{"formula": "orthorhombic barium calcium platinum oxide BaCaPt2O6", "sg": "Amm2", "xc": "LDA", "calculated Eg (direct) [eV]": 0.886}
{"formula": "trigonal SrZrSeO6", "sg": "P312", "case": "at the lattice parameters of SrZrTeO6", "xc": "r2SCAN", "calculated Eg (direct) [eV]": 2.360}
{"formula": "rhombohedral KNCO", "sg": "R3m", "xc": "PBE0", "calculated Eg (direct) [eV]": 6.775}
{"formula": "monoclinic rhodium indium bromide RhInBr6", "sg": "C2", "xc": "HSE06+D3", "calculated Eg (direct) [eV]": 3.195}
{"formula": "cubic Na6OTe2", "sg": "Fm-3m", "xc": "N12", "calculated Eg (direct) [eV]": 0.530}
{"formula": "monoclinic barium lanthanum chloride BaLaCl5", "sg": "C2/c", "xc": "DD-r²SCANH+SOC", "calculated Eg (direct) [eV]": 7.069}
{"formula": "rhombohedral Bi3SbSe6", "sg": "R3m", "xc": "HSE06+D3(BJ)", "calculated Eg (direct) [eV]": 0.419, "hole eff. mass (directional harmonic avg.) [m₀]": 0.138}
{"formula": "monoclinic CaTlSbBr2Cl4", "sg": "C2", "xc": "DD-r²SCANH", "calculated Eg (direct) [eV]": 4.939}
{"formula": "rhombohedral calcium aluminum sulfide Ca3Al2S6", "sg": "R3", "xc": "r2SCAN", "calculated Eg (direct) [eV]": 2.859}
{"formula": "trigonal cesium lead thallium chloride CsPbTlCl6", "sg": "P312", "case": "(11-20)-plane biaxial strain: -1%", "xc": "LDA", "remark": "doubtful: it relaxed to a cell whose proportions differ from the given one's by over 8%", "calculated Eg (direct) [eV]": 2.013}
{"formula": "tetragonal lithium scandium gallium telluride Li2ScGaTe4", "sg": "I-4", "xc": "HSE06", "calculated Eg (direct) [eV]": 2.477}
{"formula": "tetragonal sodium strontium tin sulfide Na2SrSnS4", "sg": "I-42m", "xc": "HSEsol", "calculated Eg (direct) [eV]": 3.448, "expt.": "Na2SrSnS4 (R3c): band gap 3.12 eV (powder, optical absorption edge)"}